DFT results

At the HSE06@PBE level, cubic BaZrO3 (starting from the Pm-3m structure) shows a computed direct band gap of 5.305 eV. Experimentally, it has a smallest direct gap of 4.89 eV (cubic perovskite, UV-visible transmittance). According to HSE06@PBE, rhombohedral SrCaO2 (R-3m) (6 GPa) has a computed direct band gap of 5.414 eV. According to PBEsol+D3(BJ), alpha-LiGaO2 (R-3m) has a computed direct band gap of 4.086 eV. Experimentally, LiGaO2 (Pna21) has a band gap of 5.6 eV (powder, optical band gap). At the r2SCAN meta-GGA level, tetragonal ZrO2 (P42/nmc) (-1% equibiaxial strain in (001)) shows a computed direct band gap of 4.840 eV. In the lab, ZrO2 (tetragonal, P42/nmc) shows a smallest direct gap of 5.87 eV (film, nanostructure, 5 nm layers in Al2O3 nanolaminate, Al2O3 absorption subtracted, optical transmission and reflection). At the HSE06 hybrid DFT level, A-type Lu2O3 shows a computed direct band gap of 5.630 eV. Measurements on Lu2O3 (cubic, Ia-3) find a band gap of 5.8 eV. According to DFT (PBE), wurtzite SiGe (-3.6% uniaxial deformation along [0001]) (remark: doubtful: the gap is so narrow that the bands may be crossed or inverted) has a computed direct band gap of 0.025 eV. At the r2SCAN meta-GGA level, monoclinic WGe2SiO8 (C2/m) shows a computed direct band gap of 0.217 eV. According to DFT (PBEsol), Pb2HfSnO6 (P4mm) has a computed direct band gap of 2.557 eV. According to GW (G₀W₀@PBE), cubic perovskite PbSnO3 (Pm-3m) (starting from the Pm-3m structure) has a computed direct band gap of 3.312 eV. Experimentally, PbSnO3 (Fd-3m) has a band gap of 2.8 eV (powder, UV-vis diffuse reflectance). At the DFT (PBEsol) level, rhombohedral InAlS3 (R3c) (-2% equibiaxial strain in (0001)) shows a computed direct band gap of 1.826 eV. At the HSE06@PBE level, cubic MgCdAl4O8 (F-43m) (+3% equibiaxial strain in (001)) shows a computed direct band gap of 4.850 eV. According to PBE+D3(BJ), monoclinic Bi2Sc2Se3Te3 (Cm) (1.5 GPa) has a computed direct band gap of 0.233 eV. According to GLLB-SC, rhombohedral Cd5ZnSe6 (R3) has a computed direct band gap of 1.432 eV. According to GLLB-SC, trigonal GeBi2Sb2Se7 (P-3m1) has a computed direct band gap of 0.431 eV. According to DFT (PBEsol), tetragonal MgZnSe2 (P-4m2) (+0.5% equibiaxial strain in (100)) has a computed direct band gap of 1.550 eV. At the r2SCAN+rVV10 level, wurtzite CdTe (P63mc) (+0.8% biaxial strain in the (0001) plane) shows a computed direct band gap of 1.210 eV. Measurements on CdTe (P63mc) find a band gap of 1.47 eV (film, UV-Vis absorption).